Calculated properties

crystal, space group, system, method, remark, result, experiment
Co, Fm-3m, -, DFT-PBEsol, -, net magnetic moment μ 1.58 μ_B/atom, "saturation moment per atom = 1.74 μB (fcc, saturation magnetization)"
InB7N8, Imm2, -, optB88-vdW, -, D(E) averaged from about 0.4 eV below to about 0.4 eV above E_F 0.040 states/eV per atom, -
trigonal Hf3Nb3C4, "P3m1, no. 156", at p = 16 GPa, MACE-MPA-0 (machine-learned potential), -, mean atomic volume 13.3 A^3/atom, -
rhombohedral Cd2NF, "R-3m, no. 166", [0001] axis strained uniaxially by +1%, PET-OMat-S (machine-learned potential), -, mean atomic volume 15.3 A^3/atom, -
orthorhombic CoAgCu3, "Imm2, no. 44", [010] axis strained uniaxially by -0.5%, EAM (force field), doubtful: it relaxed to a cell whose proportions differ from the given one's by over 8%, mean atomic volume 13.1 A^3/atom, -
TaS2, -, 2D form, DFT-r2SCAN, -, work function 5.09 eV, -
orthorhombic InGaAlP3, "Imm2, no. 44", (001)-plane biaxial strain: +2%, DFT-PBE, -, lattice constant a 4.070 Å; b lattice parameter 4.076 Å; c 16.67 Å; ρ_calc 3.657 g/cm³; average nearest-neighbour interatomic distance 2.440 Å; minimum first-shell coordination distance d_min of Al 2.409 Å, -
HfZrS2Se2, Pm, +1.6% uniaxial strain along [010], HSE06@PBE, -, calculated energy band gap 1.28 eV, -
monoclinic ordered Hf0.5Zr0.25Ti0.25O2, "Cm, no. 8", -, DFT-PBE, -, average electron effective mass 1.07 mₑ, -
MoSeTe, P-6m2, +2.25% uniaxial strain along [1-100], DFT (LDA), -, calculated min. direct gap 0.543 eV, -
trigonal TiSnS3Se, "P3m1, no. 156", (0001)-plane biaxial strain: +2.4%, DFT (LDA), -, strain-induced change in total energy 11.13 meV per atom; mean biaxial stress (tension positive) 3.428 GPa, -
orthorhombic ordered PbSe0.5Te0.5, "Pmn21, no. 31", -, DFT-r2SCAN, doubtful, hole effective mass (harmonic mean over directions) 0.141 mₑ, -
rutile-type MgF2, -, [110] axis strained uniaxially by -0.8%, DFT-PBE, -, calculated min. direct gap 6.880 eV, unstrained MgF2 (P42/mnm): optical gap = 11.8 eV (single crystal)
tetragonal Ba2ZrSnO6, "P4/mmm, no. 123", (001)-plane biaxial strain: +0.5%, rSCAN, -, average electron effective mass 0.32 mₑ, -
tetragonal BiSbO4, "P-4m2, no. 115", -, DFT-PBEsol, -, D(E) averaged from about 0.2 eV below to about 0.2 eV above E_F 0.266 states/eV per atom, -
orthorhombic ordered Hf0.25Ti0.75O2, "Immm, no. 71", [010] axis strained uniaxially by +1.5%, PET-OMAD-S (machine-learned potential), -, strain-induced change in total energy 2.765 meV per atom; uniaxial stress (tension positive) 5.426 GPa, -
rock salt ZrN, -, -, DFT (LDA), -, D(E) averaged from about 0.2 eV below to about 0.2 eV above E_F 0.318 states/eV per atom; average band velocity magnitude at E_F 10.63 10⁵ m/s; Voigt–Reuss–Hill shear modulus 167.5 GPa; E_Hill 420.5 GPa; single-crystal elastic constant C11 626.1 GPa; single-crystal elastic constant C12 115.9 GPa, "shear modulus = 157 GPa (cubic rocksalt), Young's modulus = 510 GPa (fcc), C11 = 471 GPa (295 K, neutron scattering), C12 = 88 GPa (rock salt)"
monoclinic Fe5Co2MnPtNi, "Pm, no. 6", -, DFT-PBEsol, -, spin polarisation of the electronic states near the Fermi level -24.14 %; largest single-site spin moment (m_max) 2.780 μB, -
monoclinic PdN6H12O4, "C2/m, no. 12", -, DFT (LDA), doubtful: it includes the strain energy of another functional's geometry, formation energy -0.57 eV per atom, -
tetragonal ordered NaAlSi0.5Ge0.5, "P4mm, no. 99", -, PET-OMat-S (machine-learned potential), -, softest optical mode frequency at q = 0 (negative if unstable) 94.84 cm⁻¹, -
NbSe2, -, 2D form, DFT-PBEsol, -, work function 4.96 eV, -
rhombohedral Cr3MnSi4, "R3, no. 146", -, LAK, -, calculated energy band gap 0.00 eV, -
Li6NSb, P-6m2, -, DFT-PBEsol, -, formation energy -0.32 eV per atom, -
HfTiO4, Pmmn, at 4 GPa, optB88-vdW, -, hole effective mass (harmonic mean over directions) 1.123 mₑ, -
Ta2N, I41/amd, -, LDA (VWN), -, D(E) averaged from about 0.2 eV below to about 0.2 eV above E_F 0.393 states/eV per atom, -
hexagonal GaBN2, "P-6m2, no. 187", -, r2SCAN+rVV10, doubtful: two programs disagree under rev-vdW-DF2, c 6.749 Å, -
triclinic Zr2N2O, "P1, no. 1", [001] axis strained uniaxially by -3%, HSE06@PBE, -, calculated energy band gap 3.19 eV, -
tetragonal LiAlCl4, "P-4m2, no. 115", -, revPBE+D3(BJ), -, mean atomic volume 19.4 A^3/atom, LiAlCl4 (P21/c): volume = 24.63 Å³/atom (diffraction)
lanarkite-type Pb2MoO5, -, [100] axis strained uniaxially by +1%, HSE06@PBE, -, calculated min. direct gap 4.227 eV, -
Sc5Al2N7, R-3m, -1% uniaxial strain along [0001], DFT-PBE, -, mean atomic volume 10.6 A^3/atom, -
cubic double perovskite Sr2MgMoO6, -, -, MACE-MPA-0 (machine-learned potential), -, Voigt–Reuss–Hill shear modulus 77.25 GPa; E_Hill 193.8 GPa; single-crystal elastic constant C11 223.2 GPa; single-crystal elastic constant C12 85.51 GPa; single-crystal elastic constant C44 83.44 GPa, -
rhombohedral CaLu2CrO6, "R-3, no. 148", -, revPBE, -, D(E) averaged from about 0.2 eV below to about 0.2 eV above E_F 0.539 states/eV per atom; spin polarisation of the electronic states near the Fermi level 100 %; largest single-site spin moment (m_max) 1.954 μB, -